{"compound": "pyrochlore lanthanum hafnate", "space_group": "Fd-3m", "experiment": "highest zone-centre phonon 755 cm⁻¹ (pyrochlore, powder, highest Raman-active mode, F2g, Raman spectroscopy)", "method": "optB86b-vdW", "remark": "without LO-TO splitting", "highest zone-center phonon frequency [cm-1]": 751}
{"compound": "demicheleite-(Br) (bismuth sulfobromide)", "space_group": "Pnma", "experiment": "BiSBr (Pnma): smallest direct gap 2.25 eV (nanostructure, optical absorption)", "method": "HSE06", "calculated least direct gap [eV]": 2.85}
{"compound": "Y2Mo4O15", "space_group": "P21/c", "experiment": "volume 15.79 Å³/atom (293 K, diffraction)", "method": "PBE0", "volume [Å³/atom]": 16}
{"compound": "lanthanum oxysulfate", "space_group": "C2/c", "method": "revPBE+D3", "volume [Å³/atom]": 14}
{"compound": "CaCl2-type calcium bromide", "method": "HSE06", "calculated band gap [eV]": 5.8}
{"compound": "D019 Mg3Cd", "method": "PBE0", "volume [Å³/atom]": 22}
{"compound": "Li2In2GeSe6", "space_group": "Cc", "system": "on the r2SCAN+rVV10 structure", "experiment": "band gap 2.3 eV (powder)", "method": "G0W0 from r2SCAN", "calculated band gap [eV]": 2.7}
{"compound": "α-arsenic tritelluride", "experiment": "volume 28.35 Å³/atom (300 K, diffraction)", "method": "PBE0", "volume [Å³/atom]": 30}
{"compound": "GdRh", "space_group": "Pm-3m", "experiment": "Debye temperature 198 K (CsCl type, polycrystal, calorimetric, heat pulse calorimetry)", "method": "vdW-DF3-opt2", "longitudinal speed of sound [km/s]": 3.73, "transverse speed of sound [km/s]": 1.60, "Debye temperature [K]": 198}
{"compound": "α-magnesium antimonide", "experiment": "formation enthalpy -68.1 kcal/mol", "method": "vdW-DF2", "formation energy [eV/atom]": -0.4}
{"compound": "rhombohedral perovskite praseodymium aluminate", "system": "on the r2SCAN+rVV10 structure", "method": "r2SCAN", "electronic permittivity": 4.30}
{"compound": "Ti2GaN MAX phase", "method": "PBE+D3", "isotropic shear modulus [GPa]": 121, "isotropic Young's modulus [GPa]": 293, "isotropic Poisson's ratio": 0.217, "elastic constant C11 [GPa]": 326, "elastic constant C12 [GPa]": 86.1, "elastic constant C13 [GPa]": 106}
{"compound": "B2 YRh", "experiment": "a = 3.41 Å (CsCl type, 298 K)", "method": "r2SCAN", "lattice constant a [Å]": 3.416}
{"compound": "corundum-type V2O3", "space_group": "R-3c", "experiment": "a = 4.954, c = 13.989 Å (295 K, powder XRD)", "method": "r2SCAN+D3", "lattice constant a [Å]": 4.937, "lattice constant c [Å]": 13.928}
{"compound": "wurtzite aluminum nitride", "experiment": "shear modulus 126 GPa (ceramic, hot-pressed), Young's modulus 320 GPa (ceramic), Poisson's ratio 0.25 (ceramic, hot-pressed), C11 410 GPa (wurtzite, 300 K), C12 140 GPa, C13 99 GPa (wurtzite, 298 K)", "method": "vdW-DF2", "isotropic shear modulus [GPa]": 130, "isotropic Young's modulus [GPa]": 315, "isotropic Poisson's ratio": 0.211, "elastic constant C11 [GPa]": 374, "elastic constant C12 [GPa]": 108, "elastic constant C13 [GPa]": 74.8}
{"compound": "pyrite-type silicon diarsenide", "space_group": "Pa-3", "experiment": "a = 6.023 Å (diffraction)", "method": "optB86b-vdW", "lattice constant a [Å]": 6.077}
{"compound": "cubic SrF2", "space_group": "Fm-3m", "experiment": "zone-centre TO phonon 223 cm⁻¹ (fluorite, 298 K)", "method": "OFR2", "TO phonon at Γ [cm⁻¹]": 219}
{"compound": "delta-CsPbI3", "space_group": "Pnma", "experiment": "formation enthalpy -538.9 kJ/mol (solution calorimetry in DMSO)", "method": "revPBE+D3", "formation energy [eV/atom]": -1.0}
{"compound": "NaYbP2S6", "space_group": "P-1", "method": "LDA", "spin moment of Yb [μB]": 0.51}
{"compound": "tetragonal scheelite BVO", "system": "on the r2SCAN structure", "method": "PBE0", "calculated least direct gap [eV]": 4.08}
{"compound": "hexagonal gallium nitride", "experiment": "highest zone-centre phonon 692 cm⁻¹ (300 K, inelastic x-ray scattering)", "method": "rVV10", "remark": "without LO-TO splitting", "highest zone-center phonon frequency [cm-1]": 646}
{"compound": "gadolinium monosilicide", "space_group": "Pnma", "method": "rVV10", "formation energy [eV/atom]": -0.7}
{"compound": "PbVO3Cl", "space_group": "Pnma", "method": "revPBE+D3", "volume [Å³/atom]": 16}
{"compound": "rocksalt sodium bromide", "experiment": "electronic permittivity 2.62 (NaCl type)", "method": "PBE+D3", "electronic permittivity": 2.91}